{"formula": "Hg3Na", "sg": "#194", "xc": "PBEsol", "cell volume per atom [Å3/atom]": 23.1}
{"formula": "Sn2GaI5", "sg": "#140", "xc": "r2SCAN+rVV10", "cell volume per atom [Å3/atom]": 35.6}
{"formula": "chalcopyrite InCuTe2", "xc": "r2SCAN+rVV10", "cell volume per atom [Å3/atom]": 29.8, "experiment": "volume = 29.33 Å³/atom (diffraction)"}
{"formula": "Bi2BaK4", "sg": "#166", "xc": "r2SCAN", "cell volume per atom [Å3/atom]": 43.1}
{"formula": "MgRu2Sb", "sg": "Fm-3m", "xc": "r2SCAN", "cell volume per atom [Å3/atom]": 15.3}
{"formula": "Co3CrO8H4", "sg": "#160", "xc": "r2SCAN+rVV10", "cell volume per atom [Å3/atom]": 7.8}
{"formula": "ReAuP4", "sg": "C2/m", "xc": "r2SCAN", "cell volume per atom [Å3/atom]": 17.1}
{"formula": "Re3Na2O9", "sg": "#164", "xc": "r2SCAN", "cell volume per atom [Å3/atom]": 11.8}
{"formula": "In2K3As3", "sg": "#64", "xc": "r2SCAN+rVV10", "cell volume per atom [Å3/atom]": 30.8, "experiment": "volume = 31.15 Å³/atom (diffraction)"}
{"formula": "AlLiS4", "sg": "#14", "xc": "r2SCAN", "cell volume per atom [Å3/atom]": 16.9}
{"formula": "HgF2", "sg": "#113", "xc": "r2SCAN+D4", "cell volume per atom [Å3/atom]": 14.0, "experiment": "HgF2 (Fm-3m): volume = 14.17 Å³/atom (diffraction)"}
{"formula": "Pb2GeBr6", "sg": "#162", "xc": "rev-vdW-DF2", "cell volume per atom [Å3/atom]": 33.6}